Simulation summary

| Formula | Space group | Case | Theory | Remark | Result | lab value |
|---|---|---|---|---|---|---|
| NiSO4 | Cmcm | (221) surface | r²SCAN+U | - | γ_surf 0.83 J/m² | - |
| Ba2GaSbS5 | Pnma | - | DD-r²SCANH with spin-orbit coupling | - | computed VBM–CBM gap 3.46 eV | - |
| zinc-blende BePo | F-43m | - | r²SCAN+rVV10 | - | net magnetization 0.00 μ_B/atom | - |
| Ac2PuO6 | P-3m1 | - | r²SCAN | the magnetic order is undecided | largest local moment 2.04 Bohr magnetons; net magnetization 0.17 T; energy of the lowest non-ferromagnetic order relative to the ferromagnetic state 0.0 meV per magnetic atom | - |
| C7H7N2SBr | C2/c | - | r²SCAN+D4 | - | compression modulus 10 GPa | - |
| La4CS3 | P2/c | - | r²SCAN+rVV10 | - | ρ_calc 5.65 g/cm^3; energy relative to the most stable decomposition products 4 meV/atom; crystal binding energy relative to isolated atoms 6.15 eV/atom; Fermi-level density of states 0.38 per eV per atom | - |
| LiTl2InF6 | Fm-3m | (111) surface | r²SCAN | perhaps lowered by a distortion | γ_surf 0.57 J/m² | - |
| TiAg3 | P4/nmm | - | r²SCAN | - | atomic volume 17.2 Å³/atom | - |
| NaBaI3 | P21/c | - | r²SCAN+rVV10 | - | atomic volume 44.3 Å³/atom | - |
| PH4Br | P4/nmm | (110) surface | r²SCAN+rVV10 | - | γ_surf 0.40 J/m² | - |
| Y2NpS3 | P-3m1 | - | r²SCAN | - | largest local moment 3.70 Bohr magnetons; net magnetization 0.00 T; magnitude of the spin polarization at the Fermi level 0.00 %; energy of the lowest non-ferromagnetic order relative to the ferromagnetic state -16 meV per magnetic atom | - |
| cubic PbZrO3 | Pm-3m | - | r²SCAN | - | atomic volume 14.4 Å³/atom | PbZrO3 (Pbam): volume 14.27 Å³/atom (100 K, diffraction) |
| Ni2Ga | P63/mmc | (10-13) surface, spin-restricted | r²SCAN | - | work function φ 4.67 eV | - |
| Sr8Y4CuW3O24 | I4/mmm | - | r²SCAN+U+rVV10 | - | ΔHf -3.04 eV/atom | - |
| orthorhombic MgSiN2 | - | - | the RPA on a reaction (on r²SCAN's orbitals) | - | RPA energy released on O2 uptake 7.31 eV per molecule | - |
| CaPbZr2O6 | Pmc21 | - | r²SCANh | without LO-TO splitting | maximum zone-center phonon frequency (no LO-TO splitting) 789 1/cm | - |
| NbTe4 | P4/mcc | - | r²SCAN+rVV10 | - | ρ_calc 6.80 g/cm^3; energy relative to the most stable decomposition products 18 meV/atom; crystal binding energy relative to isolated atoms 3.72 eV/atom; Fermi-level density of states 0.29 per eV per atom | - |
| tetragonal BaO2 | I4/mmm | - | r²SCANh | - | net magnetization 0.00 μ_B/atom | - |
| Y2Ni2Ga7Ge | Amm2 | - | r²SCAN | - | shear modulus 52 GPa; E 132 GPa | - |
| dolomite CaMg(CO3)2 | R-3 | - | r²SCAN+rVV10 | - | ΔHf -2.37 eV/atom | formation enthalpy -2330 kJ/mol, or -2.41 eV/atom (298.15 K, Holland-Powell assessment of calorimetry and phase equilibria) |
| HfZr3O8 | I-42m | - | HSE06 | - | computed lowest direct bandgap 5.88 eV; computed E_gap with SO coupling 5.83 eV | - |
| MgSiAsP | I212121 | - | a photovoltaic cell's simulation (drift-diffusion, with HSE06's gap and AMSET on r²SCAN's bands) | - | laser power converter efficiency at a wavelength of 520 nm 10.3 %; fill factor under 520 nm laser illumination 69 %; short-circuit responsivity under a 520 nm laser 119 mA/W; Voc (520 nm laser) 1.24 V | - |
| Y2Ir2Si | Immm | - | r²SCAN | - | atomic volume 19.7 Å³/atom | - |
| half-Heusler MgCuBi | F-43m | (110) surface | r²SCAN | - | work function φ 3.96 eV | - |
| NaRhO2 | P63/mmc | - | HSE06 | - | computed lowest direct bandgap 3.21 eV | NaRhO2 (R-3m): band gap 1.8 eV (298 K, UV-vis diffuse reflectance) |
| Al2SbP | I-42d | - | r²SCAN+rVV10 | - | ρ_calc 3.52 g/cm^3; energy relative to the most stable decomposition products 36 meV/atom; crystal binding energy relative to isolated atoms 3.90 eV/atom | - |
| NbV3O8 | Cm | - | r²SCAN+U | - | ΔHf -2.62 eV/atom | - |
| Zn2SnSiAs4 | I-4 | - | r²SCAN+rVV10 | - | net magnetization 0.00 μ_B/atom | - |
| Fe6CoAl | P4/mmm | - | r²SCAN+DMFT at 600 K with a fixed double counting, paramagnetic | - | gap in the paramagnetic DMFT spectral function 0.0 eV; largest unscreened (instantaneous) local moment along one axis within DMFT 2.47 Bohr magnetons; largest long-lived local moment of the paramagnet along a single axis from dynamical mean-field theory 2.07 Bohr magnetons | - |
| TaMnIr2 | P4/mmm | (100) surface | r²SCAN | - | γ_surf 2.68 J/m² | - |
| Sc2Ni2Pb | Cmmm | compare: mixture | RPBE against the same mixture relaxed again | - | E_RPBE(compound) − E_RPBE(competing-phase mixture) -15 meV/atom | - |
| FeZrSbO6 | P42nm | - | r²SCAN+U | - | ΔHf -2.37 eV/atom | - |